When monoclinic Co1 Ge4 Ni7 Si4 [Pm] (+1% biaxial strain in the (010) plane) is calculated with PBEsol, the average volume per atom is 12.5 A^3/atom.
When hexagonal diamond silicon [P63/mmc] is calculated with GFN1-xTB (tight binding), the shear modulus (VRH average) is 44.72 GPa, the Young's modulus E in the Hill approximation is 113.7 GPa, the C11 is 150.7 GPa, the C12 is 53.60 GPa, the C13 is 41.59 GPa and the C33 is 170.9 GPa. In the lab, Si (Fd-3m) shows a shear modulus of 66.5 GPa and a Young's modulus of 169 GPa (single crystal, bulk crystal).
We ran PET-OMAD-S (machine-learned potential) on ZrSi5C6 [R3] and found that its average volume per atom is 11.2 A^3/atom.
We ran LDA on rhombohedral Au1 O2 Sc1 [R-3m] and found that its hole effective mass m_h* harmonically averaged over directions is 0.305 m_0.
When Sn2GeSi [P3m1] (+1.5% biaxial strain in the (0001) plane) is calculated with PBEsol, the E_strain is 4.741 meV/atom and the half-trace of the in-plane stress tensor (compression negative) is 1.785 GPa.
We ran r2SCAN on orthorhombic rubidium metavanadate [Pbcm] and found that its net magnetic moment μ is 0.00 μB per atom.
When h-tungsten trioxide [P6/mmm] (at 3 GPa) is calculated with r2SCAN, the electron band mass is 0.28 m_0. Measurements on WO3 (P21/c) at ambient pressure find an electron mass of 0.9 m_e (298 K, approximate value).
When LuNi2 Laves phase (-0.8% uniaxial strain along [001]) is calculated with PET-OMAD-S (machine-learned potential), the average volume per atom is 14.1 A^3/atom. Experimentally, unstrained LuNi2 (Fd-3m) has a volume of 14.69 Å³/atom (diffraction).
We ran rev-vdW-DF2 on h-boron nitride [P63/mmc] (-0.5% biaxial strain in the (0001) plane) and found that its E_strain is 1.633 meV/atom and its half-trace of the in-plane stress tensor (compression negative) is -5.550 GPa.
We ran HSE06 on an isolated sheet of Bi2 Mn1 Te4 and found that its largest local spin magnetic moment μ_spin is 4.431 Bohr magnetons.
We ran PBE on orthorhombic Ge2 Ni1 Pt2 [Amm2] (+1% uniaxial strain along [100]) and found that its average volume per atom is 15.6 A^3/atom.
We ran MACE-MPA-0 (machine-learned potential) on beta-quartz silica (+2% biaxial strain in the (10-10) plane) and found that its average volume per atom is 14.3 A^3/atom. In the lab, unstrained SiO2 (P6222) shows a volume of 13.23 Å³/atom (diffraction).